Simulation summary

Compound	Symmetry	Case	Functional	Phonon resistivity ρ_ph perpendicular to c at T = 300 K [uOhm cm]	c-axis ρ_e-ph at 300 K [uOhm cm]	Electron-phonon mass enhancement parameter λ	Electronic mean free path at T = 300 K [nm]	experiment
BaCaCuGa	R3m	-	PBEsol	53.85	65.23	0.430	5.560	-
Pt	-	+3% uniaxial strain parallel to [001]	r2SCAN	10.71	10.42	0.722	4.861	unstrained Pt (Fm-3m): resistivity 10.5 μΩ cm (bulk), resistivity 10.5 μΩ cm (bulk value), electron–phonon coupling constant 0.6 (empirical, from tunnelling, Tc and specific heat)
Zr2NbPd	P4/mmm	-	r2SCAN	24.48	38.30	0.624	4.064	-
AlB2-type NbB2	P6/mmm	-	r2SCAN	9.954	9.818	0.800	6.688	resistivity 12 μΩ cm (C32, hexagonal), resistivity 32 μΩ cm (hexagonal), electron–phonon coupling constant 0.36 (polycrystal, by McMillan's formula, McMillan formula from calorimetric Tc and Debye temperature)
CaPtGa6	P4/mmm	-	r2SCAN	15.48	32.52	0.531	8.767	-
Ta4W2Ti3	P-3m1	on the lattice of Ta4W2Mo3	r2SCAN	41.28	47.64	0.964	1.936	-
Pt3Cu	I4/mmm	-	r2SCAN	21.35	32.90	0.574	5.015	-
Y2Rh3Zn	R-3m	-	r2SCAN	35.44	23.87	0.517	5.154	-